RuSe2 [C2/m], +2.4% shear strain between [001] and [010] | r2SCAN+D3(BJ) (remark: without LO-TO splitting) | highest zone-center phonon frequency: 326 cm⁻¹
cubic antiperovskite Ca3AuN | GGA-PBEsol | density of states within about 0.2 eV of the Fermi level: 0.505 states/eV per atom
CaCdF4 [I41/amd] | SevenNet-0 (machine-learned potential) | shear modulus (Hill average): 24.23 GPa | Young's modulus (Hill average): 66.29 GPa | Poisson's ratio (Hill average): 0.368 | longitudinal speed of sound in a polycrystal: 5.051 km/s | transverse speed of sound in a polycrystal: 2.308 km/s | elastic Debye temperature: 322.1 K
trigonal Se [P3121], uniaxial strain ∥ [1-100]: +0.75% | HSE06+D3 | lattice constant a: 4.595 Å | lattice constant c: 4.897 Å | density: 4.417 g/cm³ | mean distance to the nearest neighbour: 2.349 Å | shortest distance from Se to its first shell of neighbours: 2.349 Å | longest distance from Se to its first shell of neighbours: 2.349 Å [measured: unstrained Se (trigonal (A8), P3121): a = 4.364, c = 4.959 Å; unstrained Se (α, blue, hexagonal, P3121): density = 4.79 g/cm³ (293 K)]
MoFeCoSi [F-43m] | HSE06 | elastic constant C44: 123.3 GPa | largest spin moment on one atom: 1.883 μB | Poisson's ratio (Hill average): 0.350 | longitudinal speed of sound in a polycrystal: 6.184 km/s | transverse speed of sound in a polycrystal: 2.969 km/s | elastic Debye temperature: 433.3 K
AlBN2 [R3m], uniaxial strain ∥ [0001]: +1.5% | r²SCAN | volume: 8 Å³ per atom
PtGe2 [Fm-3m] | GGA-PBEsol | bulk modulus: 131 GPa
CrVO4-type GaPO4 [Cmcm], on the lattice of AlPO4 | r²SCAN | mean distance to the nearest neighbour: 1.582 Å | mean distance from the Ga site to its 6 nearest neighbours: 1.955 Å
CsLiCdS2 [I-4m2] | GGA-PBEsol | elastic constant C13: 15.51 GPa | elastic constant C33: 41.58 GPa | elastic constant C44: 13.12 GPa | Poisson's ratio (Hill average): 0.248 | longitudinal speed of sound in a polycrystal: 3.439 km/s | transverse speed of sound in a polycrystal: 1.990 km/s
Sc4Au3In [R-3m] | r²SCAN | calculated band gap: 0.0 eV
Rb2S [Fm-3m], at the lattice parameters of K2S | HSE06 | calculated band gap: 3.2 eV
BaAgZnAs2 [I-4m2], at the lattice parameters of BaCuZnAs2 | r²SCAN | mean distance to the nearest neighbour: 2.743 Å | mean distance from the Ag site to its 4 nearest neighbours: 2.591 Å
Nb3V3C2N4 [P3m1] | r²SCAN | formation energy: -1.0 eV per atom
BaSrZr2O6 [Imm2] | r²SCAN (remark: without LO-TO splitting) | highest zone-center phonon frequency: 793 cm⁻¹
V2Nb2CN3 [P4mm] | BLYP (remark: doubtful: it includes the strain energy of another functional's geometry) | formation energy: -0.8 eV per atom
LaRu3B2 [P6/mmm] | r²SCAN | density of states within about 0.2 eV of the Fermi level: 0.641 states/eV per atom | Drude plasma energy (mean over directions): 4.569 eV | Drude plasma energy (in the basal plane): 4.227 eV | Drude plasma energy (along c): 5.186 eV | resistivity times mean free path, ρλ (mean over directions): 10.57 10⁻¹⁶ Ω m² | resistivity times mean free path, ρλ (in the basal plane): 11.70 10⁻¹⁶ Ω m²
MgZnO2 [P4/mmm] | optB88-vdW | volume: 10 Å³ per atom
NiSe2 [P-3m1], -1.2% biaxial strain in the (0001) plane | r2SCAN+D3(BJ) | volume: 18 Å³ per atom [measured: unstrained NiSe2 (Pa-3): volume = 17.67 Å³/atom (diffraction)]
stannite Cu2ZnSiSe4 | r²SCAN | formation energy: -0.5 eV per atom
LiCu2SbS4 [I-42m] | SevenNet-l3i5 (machine-learned potential) | formation energy: -0.4 eV per atom
BaAg2S2 [I4/mmm] | GGA-PBEsol | formation energy: -0.9 eV per atom
Sr2Fe2OS2F2 [I4/mmm] | HSE06 | formation energy: -2.4 eV per atom
HfFe4Pd [F-43m] | r²SCAN | density of states within about 0.2 eV of the Fermi level: 0.737 states/eV per atom | spin polarisation near the Fermi level: -67.15 % | largest spin moment on one atom: 2.634 μB
SiGeO4 [P1], at 2 GPa | rigid-ion Morse (force field) (remark: without LO-TO splitting) | highest zone-center phonon frequency: 1058 cm⁻¹